First-principles data

With MACE-MPA-0 (machine-learned potential), we obtain for orthorhombic CrTiZrN₃ (Imm2, no. 44) a V/N of 10.2 Å3/atom.

Calculations on delta-gallium(II) selenide (P6₃mc, no. 186) with r²SCAN+D3(BJ) yield a V/N of 24.5 Å3/atom. As measured, GaSe (P63mc) has a volume of 24.41 Å³/atom (diffraction).

Calculations on B2 potassium chloride (Pm3̄m, no. 221) with PET-OMat-S (machine-learned potential) yield a V/N of 28.3 Å3/atom. As measured, KCl (Fm-3m) has a volume of 30.94 Å³/atom (diffraction).

With DFT-PBEsol, we obtain for GaAl2P2As (Cm) a V/N of 21.1 Å3/atom.

Calculations on monoclinic Ga₃Al₃As₂N₄ (Cm, no. 8) with DFT-PBEsol yield a V/N of 13.9 Å3/atom.

Calculations on tetragonal BaCr₂As₂ (I4/mmm, no. 139) with DFT-PBEsol (remark: not the ground state) yield a V/N of 20.7 Å3/atom.

Calculations on Sr2TiSnO6 (Fm-3m) with DFT-PBE yield a V/N of 13.0 Å3/atom.

Calculations on tetragonal ZrHfO₄ (I4̄m2, no. 119) with DFT-PBEsol yield a V/N of 14.1 Å3/atom.

Calculations on monoclinic PbCdSnTeSe₂ (Cm, no. 8) with DFT-PBEsol yield a V/N of 27.3 Å3/atom.

With GFN1-xTB (tight binding), we obtain for monoclinic Ti₇CrCN₃ (C2, no. 5) a V/N of 11.2 Å3/atom.

Calculations on monoclinic BaSrSn₂O₄ (P2₁, no. 4) with DFT-PBEsol yield a V/N of 18.4 Å3/atom.

With SevenNet-l3i5 (machine-learned potential), we obtain for monoclinic TaAsP (P2/m, no. 10) a V/N of 17.2 Å3/atom.

With PBE+D3(BJ), we obtain for trigonal Al₃PAsSb (P3m1, no. 156) a V/N of 23.9 Å3/atom.

Calculations on ferroelectric LiNbO3 (R3c) with PET-MAD-S 1.6+D3(BJ) (machine-learned potential) yield a V/N of 10.4 Å3/atom. Experiment gives it a volume of 10.62 Å³/atom (293 K, diffraction).

Calculations on cubic In₄As₃Sb (P4̄3m, no. 215) with DFT-PBEsol yield a V/N of 29.8 Å3/atom.

With rVV10, we obtain for rhombohedral Mn₂SbPSe₆ (R3, no. 146) a V/N of 24.3 Å3/atom.

Calculations on hexagonal Co₄Cu₃Ag (P6̄m2, no. 187) with DFT (LDA) yield a V/N of 11.2 Å3/atom.

With DFT (r2SCAN), we obtain for trigonal In₂GaAs₃ (P3m1, no. 156) a V/N of 26.6 Å3/atom.

Calculations on monoclinic Y₂TaNbO₈ (P2, no. 3) with MACE-MPA-0 (machine-learned potential) yield a V/N of 12.7 Å3/atom.

With PET-MAD-S 1.6 (machine-learned potential), we obtain for cubic LaAu (Pm3̄m, no. 221) a V/N of 26.5 Å3/atom.

Calculations on InAlSb2 (Cm) with DFT (LDA) yield a V/N of 31.1 Å3/atom.

Calculations on TiTaO4 (P4/mmm) with DFT-PBEsol yield a V/N of 9.7 Å3/atom.

With DFT-PBE, we obtain for monoclinic Cu₂HgSiSe₄ (C2, no. 5) a V/N of 23.5 Å3/atom.

Calculations on orthorhombic ZrTiSi₂ (Pmn2₁, no. 31) with DFT-PBE yield a V/N of 16.3 Å3/atom.

With DFT-PBE, we obtain for TaC (I4/mmm) a V/N of 11.2 Å3/atom. When TaC (Fm-3m) is measured, the volume is 11.04 Å³/atom (diffraction).

Calculations on tetragonal GeC₃ (P4̄m2, no. 115) with GFN1-xTB (tight binding) yield a V/N of 8.6 Å3/atom.

Calculations on orthorhombic Mg₃PAs (Pmm2, no. 25) with PET-OMat-S (machine-learned potential) yield a V/N of 23.3 Å3/atom.

Calculations on trigonal ScAl₂Ga₃As₆ (P31m, no. 157) with PET-MAD-S 1.6 (machine-learned potential) yield a V/N of 23.9 Å3/atom.

Calculations on orthorhombic Ca₂InN (Cmcm, no. 63) with PET-OMat-S (machine-learned potential) yield a V/N of 22.5 Å3/atom. In experiments on it, the volume is 22.16 Å³/atom (diffraction).

Calculations on cubic Zn₃CdO₄ (P4̄3m, no. 215) with DFT-PBE yield a V/N of 13.3 Å3/atom.

With DFT-PBEsol, we obtain for monoclinic HfTiSi₂ (P2₁/m, no. 11) a V/N of 15.7 Å3/atom.

With PET-MAD-S 1.6 (machine-learned potential), we obtain for hexagonal SrCaMg₄ (P6₃mc, no. 186) a V/N of 30.4 Å3/atom.